First-principles data

| formula | space group | case | functional | result | experimental value |
|---|---|---|---|---|---|
| HfCr2 | #227 | - | r2SCAN meta-GGA | bulk modulus B 63 GPa | - |
| Cu3In | #194 | (0001) surface | r2SCAN meta-GGA | specific surface energy 1.18 J/m2 | - |
| Sc4C3 | I-43d | (100) surface | r2SCAN+rVV10 | E_vac − EF 2.67 eV | - |
| HfTiO4 | Cmmm | - | r2SCAN meta-GGA | theoretical density 7.01 g/cm³; atomisation energy per atom 7.24 eV atom⁻¹ | HfTiO4 (Pbcn): density 7.21 g/cm³ |
| zinc blende BePo | - | - | r2SCAN+rVV10 | formation energy -0.12 eV atom⁻¹ | - |
| KMgPO4·6H2O | #4 | - | r2SCAN+rVV10 | volume 9.1 Å^3/atom | KMgPH12O10 (Pmn21): volume 9.47 Å³/atom (diffraction) |
| MgNi2O3 | #71 | - | r2SCAN meta-GGA | theoretical density 5.75 g/cm³; decomposition energy ΔEd (compound minus competing phases) 9 meV atom⁻¹ | - |
| ilmenite-type CuVO3 | #148 | - | r2SCAN meta-GGA | ε∞ (r2SCAN) 17.62 | - |
| SnVO4 | #65 | - | HSE06 hybrid DFT | computed min. direct gap 2.92 eV | - |
| SiF4 | #217 | - | HSE06 hybrid DFT | computed bandgap energy 10.31 eV | - |
| VFeCoSi | F-43m | - | r2SCAN meta-GGA | formation energy -0.41 eV atom⁻¹ | - |
| Ga2SbP | #122 | - | AFQMC on cohesion (with the RPA's size correction) | AFQMC atomization energy per atom 3.396 eV atom⁻¹; relative correlation contribution to the cohesive energy 51 % | - |
| β-Zr2N2S | - | - | r2SCAN+rVV10 | formation energy -2.04 eV atom⁻¹ | - |
| Ta2ZnGa2Al3 | #115 | - | r2SCAN meta-GGA | magnetic moment 0.00 μB per atom | - |
| Fe13Ge2 | #2 | (100) surface | r2SCAN meta-GGA | E_vac − EF 4.33 eV | - |
| V(BF4)2 | C2/m | - | r2SCAN+U+rVV10 | formation energy -3.00 eV atom⁻¹ | - |
| Zn2VO4 | #74 | (110) surface | r2SCAN meta-GGA | specific surface energy 0.96 J/m2 | - |
| Ca(SH)2 | #58 | (010) surface | r2SCAN meta-GGA | specific surface energy 0.40 J/m2 | - |
| Na2S4O6·2H2O | #5 | - | HSE06 hybrid DFT | computed bandgap energy 4.82 eV | - |
| Ta3NbV4O20 | #6 | - | G₀W₀@HSE06 | minimum direct energy gap Eg from HSE06-based G₀W₀ 4.19 eV; Eg^dir − Eg (HSE06+G0W0) 0.04 eV | - |
| ZrMoN2 | #194 | - | r2SCAN meta-GGA | magnetic moment 0.00 μB per atom | - |
| Na3Cu(CO3)(PO4) | P21/m | - | r2SCAN+U | magnetic moment 0.00 μB per atom | - |
| Ti10Si3As3 | P-62m | - | r2SCAN meta-GGA | volume 15.5 Å^3/atom | - |
| LiScF4 | I41/a | (112) surface | r2SCAN meta-GGA | specific surface energy 0.54 J/m2 | - |
| LaGe | #62 | - | r2SCAN meta-GGA | computed bandgap energy 0.00 eV | band gap 0 eV (metallic, no gap) |
| Sb2TeI | R-3m | - | r2SCAN+rVV10 | magnetic moment 0.00 μB per atom | - |
| Mo9O26 | P2/c | - | r2SCAN+U | volume 14.3 Å^3/atom | volume 13.86 Å³/atom (diffraction) |
| AgO | #131 | - | r2SCAN meta-GGA | magnetic moment 0.00 μB per atom | - |
| ZrMn4Si2 | #136 | - | r2SCAN meta-GGA | formation energy -0.45 eV atom⁻¹ | - |
| Sc4Cu2O | #139 | - | r2SCAN meta-GGA | volume 17.2 Å^3/atom | - |
| Ra3CaN2F2 | Cm | - | HSE06 hybrid DFT | computed bandgap energy 1.87 eV | - |
| NaCl-type PaC | - | - | r2SCAN meta-GGA | magnetic moment 0.00 μB per atom | - |